PtTeSe (space group P3m1)
functional: optB88-vdW
density of states within about 0.2 eV of the Fermi level: 0.318 states/eV per atom
mean Fermi velocity: 4.668 10⁵ m/s

CsGeBr3 (space group Pm-3m), in the unit cell of CsSnBr3
functional: PBEsol
mean electron mass: 0.18 electron masses

Ga5As4Sb (space group Imm2), +1.5% biaxial strain in the (010) plane
functional: PBEsol
longest distance from As to its first shell of neighbours: 2.502 Å
strain normal to the (010) plane: -0.724 %

ordered In0.5Al0.5N (space group P3m1), +0.5% uniaxial strain parallel to [0001]
functional: PBEsol
lowest optical phonon at the zone centre (negative if imaginary): 142.4 cm⁻¹

clinopyroxene MgGeO3 (space group C2/c), at 3 GPa
functional: PBEsol+D3(BJ)
theoretical band gap: 2.51 eV
observed: MgGeO3 (Pbca) at ambient pressure: optical gap 5.68 eV (polycrystal, 295 K, diffuse reflectance)

IrPtGe2 (space group Pmn21)
functional: r²SCAN
volume: 15.9 Å³ per atom

YTaO4 (space group I-4m2)
functional: PBE
lattice constant a: 4.018 Å
lattice constant c: 11.11 Å
density: 6.181 g/cm³
mean distance to the nearest neighbour: 2.028 Å
observed: YTaO4 (phase not stated): density 7.5 g/cm³ (Nb-activated phosphor)

CdZn3Cr4O12 (space group Im-3)
functional: PBE+U
lattice constant a: 7.421 Å

SrBiNO2 (space group I4/mcm), at 2.5 GPa
functional: r²SCAN
remark: doubtful
density of states within about 0.2 eV of the Fermi level: 0.314 states/eV per atom

Zr2Al3C4 (space group P63/mmc)
functional: PBE
volume: 12.1 Å³ per atom

HfZr2TiO8 (space group P2), shear strain of +0.75% between the [010] and [001] directions
functional: PBEsol
theoretical smallest direct gap: 2.979 eV

NdAuPb (space group P-3m1)
functional: PBEsol
net moment: 1.25 μB per atom

Ti2PdAu (space group Pmm2)
functional: LDA
density of states within about 0.2 eV of the Fermi level: 1.130 states/eV per atom
mean Fermi velocity: 2.646 10⁵ m/s

K2TaNbO6 (space group R3m), +2.25% biaxial strain in the (0001) plane
functional: PBE0@PBE
theoretical band gap: 4.98 eV
observed: unstrained KTa0.5Nb0.5O3 (alloy): band gap 3.6 eV

YNi2B2C (space group I4/mmm)
functional: AM05
volume: 10.5 Å³ per atom

AuAlCl4 (space group C2/m), 1 GPa
functional: HSE06@PBE
theoretical smallest direct gap: 3.187 eV

CuNiAsO4 (space group P21/c)
functional: r²SCAN
net moment: 0.29 μB per atom

zircon LuVO4, +1.5% uniaxial strain parallel to [001]
functional: PBE
mean electron mass: 1.17 electron masses

FeV2O6 (space group C2/m)
functional: LDA
density of states within about 0.2 eV of the Fermi level: 0.534 states/eV per atom
spin polarisation near the Fermi level: -99.99 %
largest spin moment on one atom: 3.424 μB

TiWTaC3 (space group P3m1), under biaxial strain of -1% in the (0001) plane
functional: PBEsol
strain normal to the (0001) plane: 0.841 %

InSbSTe2, sheet, in the unit cell of BiSbSTe2
functional: LAK
remark: doubtful
ionization potential: 5.92 eV

SrPbTi2O6 (space group P4/mmm), +2.25% biaxial strain in the (001) plane, other dimensions held
functional: PBEsol
energy relative to the unstrained cell: 15.64 meV/atom
mean in-plane stress, positive in tension: 8.809 GPa

PtGe (space group F-43m)
functional: PET-OMAD-S (machine-learned potential)
remark: without LO-TO splitting
top optical phonon: 236 cm⁻¹

Pb2HfSnO6 (space group P4/mmm)
functional: optB88-vdW
remark: doubtful: it includes the strain energy of another functional's geometry
energy of formation: -2.23 eV per atom

KCu3MnS4 (space group P-43m), under biaxial strain of +1.5% in the (001) plane
functional: PBEsol
density: 3.711 g/cm³
mean distance to the nearest neighbour: 2.302 Å
shortest distance from Mn to its first shell of neighbours: 2.159 Å
longest distance from Mn to its first shell of neighbours: 2.159 Å
strain normal to the (001) plane: -2.313 %

MAB phase Mo2AlB2 (space group Cmmm)
functional: PBE
density of states within about 0.2 eV of the Fermi level: 0.387 states/eV per atom

MgCdGa4O8 (space group F-43m)
functional: PBEsol
mean electron mass: 0.24 electron masses

Pt2Ni2GeSi3 (space group Pm)
functional: PET-OMat-S (machine-learned potential)
lowest optical phonon at the zone centre (negative if imaginary): 74.31 cm⁻¹

Pb3SnSe4 (space group P4/mmm), +2.4% uniaxial strain along [110]
functional: PET-OMat-S (machine-learned potential)
energy relative to the unstrained cell: 4.970 meV/atom
uniaxial stress, positive in tension: 2.153 GPa

Ba3ZrTi2O9 (space group Pmm2)
functional: r²SCAN
volume: 13.7 Å³ per atom

ordered PdIn0.5Al1.5 (space group Fmm2)
functional: PBEsol
density of states within about 0.2 eV of the Fermi level: 0.406 states/eV per atom

ordered In0.75Ga0.25Sb (space group P-43m)
functional: PBE
shear modulus (Hill average): 20.78 GPa
Young's modulus (Hill average): 52.79 GPa
elastic constant C11: 57.30 GPa
elastic constant C12: 28.73 GPa
elastic constant C44: 26.72 GPa
Poisson's ratio (Hill average): 0.270